Computed values

Within BLYP, Ba₂HgP₂ (I4/mmm) is found to have a V/N of 38.2 Å³/atom.
Within DFT (PBEsol), ordered Ga₁.₇₅Al₀.₂₅NP (P3m1) is found to have a V/N of 15.4 Å³/atom.
Within DFT (PBEsol), ordered Zr₀.₅Ti₀.₅PtSi (P4̄m2) is found to have a V/N of 17.6 Å³/atom.
Within HISS, TaV2SiC4 (P3m1) (-1% biaxial strain in the (10-10) plane) is found to have a V/N of 11.3 Å³/atom.
Within WC, Li₅InO₄ (P2/m) is found to have a V/N of 9.3 Å³/atom.
FrNa₂AsS₄ (I4̄2m) (+0.75% biaxial strain in the (100) plane) was studied in PET-MAD-S 1.6 (machine-learned potential), where its V/N equals 29.7 Å³/atom.
Within DFT (PBEsol), 8H-carborundum (P6₃mc) (at 7.5 GPa) is found to have a V/N of 10.0 Å³/atom. In experiments on SiC (8-layer polytype, P63mc) at ambient pressure, the volume is 10.34 Å³/atom (diffraction).
Within PET-OMAD-S (machine-learned potential), La₄O₄TeS (Cmmm) is found to have a V/N of 20.3 Å³/atom.
Within DFT (PBEsol), AuPt₂Zn (I4̄m2) is found to have a V/N of 15.2 Å³/atom.
LaNbS4 (I41/a) was studied in DFT (PBEsol), where its V/N equals 24.0 Å³/atom.
Within MACE-MPA-0 (machine-learned potential), HfTi3Zn4 (I4/mmm) is found to have a V/N of 16.2 Å³/atom.
Within r2SCAN+D3(BJ)-ATM, Cu₅Ga (Cmmm) (-1% biaxial strain in the (001) plane) is found to have a V/N of 11.7 Å³/atom.
Within HSE06+D3(BJ), ordered W₀.₇₅Mo₀.₂₅S₀.₇₅Se₁.₂₅ (P3m1) (at 1.5 GPa) is found to have a V/N of 17.7 Å³/atom.
Within DFT (PBEsol), MgSnF₆ (magnesium hexafluorostannate) (Fm3̄m) is found to have a V/N of 15.4 Å³/atom.
MgCd₃Hg₂S₆ (P3m1) (+1.6% uniaxial strain along [11-20]) was studied in DFT (PBEsol), where its V/N equals 24.7 Å³/atom.
Ti₃Zn₂Cd (Cmmm) was studied in r2SCAN meta-GGA, where its V/N equals 16.5 Å³/atom.
Within r2SCAN meta-GGA, AgHg₂BSe₄ (I4̄) (-1.6% biaxial strain in the (001) plane) is found to have a V/N of 23.9 Å³/atom.
Within PET-OMAD-S (machine-learned potential), Hf3Zr (Pmm2) is found to have a V/N of 21.9 Å³/atom.
Within SevenNet-0 (machine-learned potential), MoPd₄ (R3̄m) (+1.5% biaxial strain in the (0001) plane) is found to have a V/N of 15.7 Å³/atom.
Within PET-OMAD-S (machine-learned potential), Ag₅Cu (P4/mmm) is found to have a V/N of 15.7 Å³/atom.
Sr₂AsCl (R3̄m) was studied in r2SCAN meta-GGA, where its V/N equals 31.3 Å³/atom.
Within r2SCAN meta-GGA, CuHgInTe₂S (P1) is found to have a V/N of 28.7 Å³/atom.
Mg4Mn4SnSi2Ge (I4mm) was studied in HSE06 hybrid DFT, where its V/N equals 19.3 Å³/atom.
Within HSE06 hybrid DFT, Al₂Ga₄PAs₅ (Pmm2) is found to have a V/N of 22.5 Å³/atom.
KNaYScTe₄ (P2/m) was studied in PET-MAD-S 1.6+D3(BJ) (machine-learned potential), where its V/N equals 31.7 Å³/atom.
LaAgCdSb₂ (P3m1) was studied in PET-OMat-S (machine-learned potential), where its V/N equals 29.2 Å³/atom.
Cs2HgSnSe4 (I-4) was studied in DFT (PBEsol), where its V/N equals 35.2 Å³/atom.
Within DFT (PBEsol), NiAuIn₂ (P4/mmm) (at 10 GPa) is found to have a V/N of 16.0 Å³/atom.
Ba2ZrTaO6 (Fm-3m) was studied in DFT-LDA, where its V/N equals 13.8 Å³/atom.
ZnInGaS₄ (I4̄) was studied in r2SCAN meta-GGA, where its V/N equals 22.5 Å³/atom.
GaSbSe (Pm) was studied in HSE06+D3(BJ), where its V/N equals 27.6 Å³/atom.
Within r2SCAN-L, In₃AlN₃Sb (Cm) is found to have a V/N of 17.8 Å³/atom.